## In5GaP4Sb2 (space group Pmm2)
r2SCAN meta-GGA results
unit-cell edge length a: 4.273 angstrom
lattice parameter b: 4.275 angstrom
lattice constant c: 18.14 angstrom
theoretical density: 5.068 g/cm³
average nearest-neighbour interatomic distance: 2.596 angstrom
d_min(P–first shell): 2.458 angstrom

## Mg4Se2I3Br (space group Cm)
HISS results
theoretical band gap: 3.9 eV

## NaK5P2 (space group P3m1)
DFT (PBEsol) results
remark: doubtful: the gap is so narrow that the bands may be inverted
CBM effective mass: 0.11 m_0

## Au2CuSb (gold copper antimonide) (space group P4/mmm), in the unit cell of Au2CuBi
AM05 results
mean Fermi speed: 8.181 10⁵ m/s

## Na3BrI2 (space group Cm), P1 ordering
DFT (PBEsol) results
CBM effective mass: 0.37 m_0

## beta-germanium nitride (space group P63/m), under +1.2% shear between [1-100] and [11-20]
MACE-MPA-0+D3(BJ) (machine-learned potential) results
strain energy Es: 0.215 meV atom⁻¹
τ_shear: 0.485 GPa

## LaAuSeSO8 (space group P3m1)
WC results
remark: doubtful: it includes the strain energy of another functional's geometry
ΔEf: -1.2 eV per atom

## Gd2Au2In (space group P4/mbm)
r2SCAN meta-GGA results
stiffness matrix element C33: 116.3 GPa
stiffness matrix element C44: 45.83 GPa
largest single-site spin moment (m_max): 7.172 μ_B
νH: 0.313
polycrystalline longitudinal elastic wave velocity vl: 3.438 km s⁻¹
polycrystalline shear wave velocity: 1.794 km s⁻¹

## Rh2CoPb (space group I4/mmm)
DFT-LDA results
N(E) within ~0.2 eV of EF: 1.100 states/eV per atom
mean Fermi speed: 2.516 10⁵ m/s
degree of spin polarisation around EF: -47.70 %
GH: 63.64 GPa
Hill Young's modulus EH: 173.5 GPa
stiffness matrix element C11: 249.6 GPa

## Hg3STe2 (space group Imm2)
DFT (PBEsol) results
remark: without LO-TO splitting
highest-frequency Γ mode without LO–TO splitting: 244 cm^-1

## W2V2STe7 (space group P3m1), +2% biaxial strain in the (0001) plane
r2SCAN+rVV10 results
N(E) within ~0.4 eV of EF: 0.238 states/eV per atom
degree of spin polarisation around EF: 26.22 %
largest single-site spin moment (m_max): 1.269 μ_B
strain energy Es: 8.730 meV atom⁻¹
average in-plane normal stress (+ tensile, − compressive): 2.751 GPa

## intermetallic RhSn2 (space group Cmce), under uniaxial strain of +2% in the [100] direction, other dimensions fixed
DFT (PBEsol) results
remark: doubtful: the average over energy may be far from the value at the Fermi level itself, and can even change the other way
N(E) within ~0.4 eV of EF: 0.382 states/eV per atom

## Hg4Zn4SeSTe6 (space group P1), (001)-plane biaxial strain: +3.6%, cell clamped out of plane
HSE06 hybrid DFT results
theoretical direct gap Eg,dir: 0.414 eV

## H-type lanthanum disilicate, +0.75% [010] uniaxial strain
r2SCAN meta-GGA results
V/N: 13 Å^3/atom
experiment: unstrained La2Si2O7 (P-1): volume 13.17 Å³/atom (diffraction)

## Ca2Pd2Sn3Pb (space group Cm)
PET-OMat-S (machine-learned potential) results
remark: without LO-TO splitting
highest-frequency Γ mode without LO–TO splitting: 164 cm^-1

## LiPO2 (space group P21/m)
PBEsol+D3(BJ) results
remark: doubtful: it relaxed to a cell whose proportions differ from the given one's by over 8%
ΔEf: -1.8 eV per atom

## intermetallic LuAgCuAl (space group F-43m)
DFT (PBEsol) results
remark: without LO-TO splitting
highest-frequency Γ mode without LO–TO splitting: 211 cm^-1

## CsRbNaAs (cesium rubidium sodium arsenide) (space group P63mc)
HSE06 hybrid DFT results
V/N: 39 Å^3/atom

## ZrMoWO8 (zirconium molybdenum tungsten oxide) (space group Cm)
MGGAC results
CBM effective mass: 0.93 m_0

## Hf2TaGe2 (hafnium tantalum germanide) (space group P4/mbm)
r2SCAN meta-GGA results
ΔEf: -0.7 eV per atom

## Bi3Sb2S2 (space group C2/m)
PET-OMAD-S (machine-learned potential) results
remark: without LO-TO splitting
highest-frequency Γ mode without LO–TO splitting: 237 cm^-1

## HfWSe4 (hafnium tungsten selenide) (space group P-3m1)
rVV10 results
GH: 26.27 GPa
Hill Young's modulus EH: 64.51 GPa
stiffness matrix element C11: 111.0 GPa
stiffness matrix element C12: 19.12 GPa
stiffness matrix element C13: 17.22 GPa
stiffness matrix element C33: 50.35 GPa

## Zn4SeSTe2 (space group I-4)
HSE06 hybrid DFT results
theoretical direct gap Eg,dir: 2.340 eV

## orthorhombic-I HfO2 (space group Pbca), -1% uniaxial strain along [100]
r2SCAN meta-GGA results
strain energy Es: 1.317 meV atom⁻¹
σ_uniaxial (tensile > 0): -3.560 GPa

## K2MnI6 (potassium manganese iodide) (space group Fm-3m)
optB86b-vdW results
magnetic moment per atom: 0.3 μB/atom

## Li2MnSnSe4 (lithium manganese tin selenide) (space group I-4)
r2SCAN meta-GGA results
unit-cell edge length a: 5.954 angstrom
lattice constant c: 11.51 angstrom
theoretical density: 4.096 g/cm³
average nearest-neighbour interatomic distance: 2.541 angstrom
d_min(Li–first shell): 2.539 angstrom
longest Li bond length in the first coordination shell: 2.583 angstrom
experiment: Li2MnSnSe4 (orthorhombic): density 4.126 g/cm³ (calculated from X-ray cell)

## V5Ru4Co (space group P4/mmm), -2.25% biaxial strain in the (001) plane
PBEsol+DMFT results
theoretical band gap: 0.0 eV

## PdCo2PtSn2 (space group P3m1)
PET-OMat-S (machine-learned potential) results
bulk modulus B: 137 GPa

## Ga2Al3N4P (space group I-4m2)
DFT-LDA results
remark: doubtful: the gap is so narrow that the bands may be crossed or inverted
theoretical band gap: 0.1 eV

## CaPb2Te2Se (space group Immm)
GLLB-SC results
mh* (harmonic average over directions): 0.215 m_0

## FrCs3H4O4 (space group P1), P1 order with 40% unlike pairs
r2SCAN+SOC results
remark: doubtful: it includes the strain energy of another functional's geometry
E − E(P1 order, 50% unlike pairs): -0.249 meV atom⁻¹

## C16H10ZnN4O2 (space group P-1), at 1 GPa
PBEsol+D3(BJ) results
mh* (harmonic average over directions): 2.111 m_0